DFT results

We ran r²SCAN on BaHBrCl (Pm) (biaxial ε∥ = +1%, (001) plane) and found that its a-axis lattice constant is 5.383 Å, its lattice constant b is 5.432 Å, its lattice parameter c is 7.520 Å, its calculated density is 3.832 g/cm^3, its mean NN distance is 2.530 Å and its shortest bond length from Ba to its first coordination sphere is 3.258 Å. We ran r²SCAN on ZrCu2Ni2Ga (Imm2) (biaxial ε∥ = +0.5%, (001) plane) and found that its a-axis lattice constant is 4.775 Å, its lattice constant b is 4.929 Å, its lattice parameter c is 6.751 Å, its calculated density is 8.473 g/cm^3, its mean NN distance is 2.518 Å and its shortest bond length from Ga to its first coordination sphere is 2.769 Å. We ran r²SCAN on BaCu2Si (R-3m) and found that its a-axis lattice constant is 4.167 Å, its lattice parameter c is 16.93 Å, its calculated density is 5.723 g/cm^3 and its mean NN distance is 2.608 Å. We ran r²SCAN on Al2AsSb (R3m) (+1% uniaxial strain along [0001]) and found that its a-axis lattice constant is 4.184 Å, its lattice parameter c is 20.80 Å, its calculated density is 3.960 g/cm^3, its mean NN distance is 2.526 Å, its shortest bond length from Sb to its first coordination sphere is 2.619 Å and its longest Sb–X distance (X = first-shell neighbor) is 2.683 Å. When PdIn (Pm-3m) (uniaxial strain ε = +1.5% along [111]) is calculated with r²SCAN, the a-axis lattice constant is 3.273 Å, the calculated density is 10.48 g/cm^3, the mean NN distance is 2.822 Å, the shortest bond length from In to its first coordination sphere is 2.822 Å, the longest In–X distance (X = first-shell neighbor) is 2.871 Å and the average transverse strain is -0.471 %. In experiments on unstrained PdIn (CsCl type, Pm-3m), a = 3.246 Å. When orthorhombic perovskite BaTiO3 is calculated with r²SCAN, the a-axis lattice constant is 3.964 Å, the lattice constant b is 5.715 Å, the lattice parameter c is 5.747 Å, the calculated density is 5.949 g/cm^3 and the mean NN distance is 2.064 Å. Measurements on it find a = 3.981, b = 5.671, c = 5.69 Å (diffraction, on the paper's own axes). Measurements on BaTiO3 (tetragonal, P4mm) find a density of 6000 kg/m³. We ran HSE06 on cubic Cs2NaFeCl6 and found that its a-axis lattice constant is 10.45 Å, its calculated density is 3.247 g/cm^3, its mean NN distance is 2.703 Å, its shortest bond length from Cs to its first coordination sphere is 3.700 Å and its longest Cs–X distance (X = first-shell neighbor) is 3.700 Å. In the lab, it shows a = 10.34 Å (300 K, diffraction). We ran r²SCAN on ordered Sn0.5Ge0.5Se0.5Te0.5 (R3m) (biaxial ε∥ = +1.5%, (0001) plane) and found that its a-axis lattice constant is 4.268 Å, its lattice parameter c is 21.70 Å, its calculated density is 5.790 g/cm^3, its mean NN distance is 2.846 Å, its shortest bond length from Sn to its first coordination sphere is 2.839 Å and its longest Sn–X distance (X = first-shell neighbor) is 2.839 Å. When BaIrF6 (R-3m) (biaxial ε∥ = +1.5%, (11-20) plane) is calculated with r²SCAN, the a-axis lattice constant is 7.550 Å, the lattice parameter c is 7.359 Å, the calculated density is 6.180 g/cm^3, the mean NN distance is 2.046 Å and the shortest bond length from Ba to its first coordination sphere is 2.767 Å. We ran r²SCAN on TiNb2Ni3 (P4/mmm) and found that its a-axis lattice constant is 2.744 Å, its lattice parameter c is 10.95 Å, its calculated density is 8.257 g/cm^3, its mean NN distance is 2.633 Å and its average bond length from Ni to its 14 closest atoms is 2.828 Å. We ran r²SCAN on AgAuSn (F-43m) and found that its a-axis lattice constant is 6.448 Å, its calculated density is 10.49 g/cm^3 and its mean NN distance is 2.792 Å. We ran r²SCAN on hexagonal Co3N and found that its a-axis lattice constant is 4.534 Å, its lattice parameter c is 4.276 Å, its calculated density is 8.324 g/cm^3, its mean NN distance is 1.868 Å, its shortest bond length from Co to its first coordination sphere is 1.868 Å and its longest Co–X distance (X = first-shell neighbor) is 1.868 Å. Measurements on Co3N (hexagonal close-packed) find a density of 7.92 g/cm³. We ran GGA-PBEsol on BaNdN (P4/nmm) and found that its a-axis lattice constant is 4.382 Å, its lattice parameter c is 8.681 Å, its calculated density is 5.889 g/cm^3, its mean NN distance is 2.754 Å and its average bond length from Nd to its 4 closest atoms is 2.342 Å. We ran r²SCAN on Ta2NbIr (Fm-3m) and found that its a-axis lattice constant is 6.437 Å, its calculated density is 16.12 g/cm^3 and its mean NN distance is 2.787 Å. We ran r²SCAN on 6H hexagonal perovskite Ba3SrTa2O9 and found that its a-axis lattice constant is 6.084 Å, its lattice parameter c is 15.46 Å, its calculated density is 6.737 g/cm^3, its mean NN distance is 2.142 Å and its average bond length from Ba to its 6 closest atoms is 2.809 Å. Experimentally, Ba3SrTa2O9 (P63/m) has a = 6.078, c = 15.336 Å (diffraction). We ran HSE06 on CdMg2SSe2 (Imm2) and found that its a-axis lattice constant is 4.197 Å, its lattice constant b is 12.55 Å, its lattice parameter c is 5.916 Å, its calculated density is 3.743 g/cm^3, its mean NN distance is 2.509 Å and its average bond length from Mg to its 4 closest atoms is 2.543 Å. When TiNi4Ga (C2/m) is calculated with r²SCAN, the a-axis lattice constant is 8.304 Å, the lattice constant b is 3.380 Å, the lattice parameter c is 5.307 Å, the calculated density is 8.336 g/cm^3, the mean NN distance is 2.500 Å and the average bond length from Ti to its 12 closest atoms is 2.551 Å. When LiScAuAl (F-43m) is calculated with r²SCAN, the a-axis lattice constant is 6.401 Å, the calculated density is 6.986 g/cm^3 and the mean NN distance is 2.772 Å. When La3Y3Bi3Te2Se (Cm) (P = 1 GPa) is calculated with r²SCAN, the a-axis lattice constant is 7.762 Å, the lattice constant b is 13.40 Å, the lattice parameter c is 7.710 Å, the calculated density is 7.229 g/cm^3, the mean NN distance is 3.072 Å and the shortest bond length from Te to its first coordination sphere is 3.117 Å. We ran HSE06+D3 on ordered BCl1.5I1.5 (P-6) (P = 1 GPa) and found that its a-axis lattice constant is 6.759 Å, its lattice parameter c is 6.625 Å, its calculated density is 3.223 g/cm^3, its mean NN distance is 1.917 Å, its shortest bond length from I to its first coordination sphere is 2.101 Å and its longest I–X distance (X = first-shell neighbor) is 2.101 Å. When ordered Sc0.8In0.2N (I4/m) is calculated with r²SCAN, the a-axis lattice constant is 7.187 Å, the lattice parameter c is 4.536 Å, the calculated density is 5.169 g/cm^3 and the mean NN distance is 2.215 Å. We ran r²SCAN+D3(BJ) on GeAs (C2/m) and found that its a-axis lattice constant is 6.530 Å, its lattice constant b is 3.770 Å, its lattice parameter c is 8.084 Å, its calculated density is 5.113 g/cm^3, its mean NN distance is 2.440 Å and its average bond length from Ge to its 4 closest atoms is 2.442 Å. As measured, GeAs (tetragonal high-pressure phase (distorted NaCl), quenched, I4mm) has a density of 6.1 g/cm³ (X-ray density). We ran r²SCAN on PdTe2 (P-3m1) (uniaxial strain ε = -2.25% along [0001]) and found that its a-axis lattice constant is 4.087 Å, its lattice parameter c is 5.139 Å, its calculated density is 8.076 g/cm^3, its mean NN distance is 2.721 Å, its shortest bond length from Te to its first coordination sphere is 2.721 Å and its longest Te–X distance (X = first-shell neighbor) is 2.721 Å. As measured, unstrained PdTe2 (Cd(OH)2 (C6) type, P-3m1) has a density of 8.3 g/cm³ (single crystal, X-ray density). As measured, unstrained PdTe2 (P-3m1) has a = 4.037, c = 5.13 Å (X-ray diffraction). We ran r²SCAN on RuTe2 (Pa-3) (P = 1 GPa) and found that its a-axis lattice constant is 6.422 Å, its calculated density is 8.934 g/cm^3, its mean NN distance is 2.659 Å, its shortest bond length from Te to its first coordination sphere is 2.659 Å, its longest Te–X distance (X = first-shell neighbor) is 2.821 Å and its ΔV/V0 is -0.811 %. Measurements on RuTe2 (pyrite, Pa-3) at ambient pressure find a = 6.39 Å and a density of 9.066 g/cm³.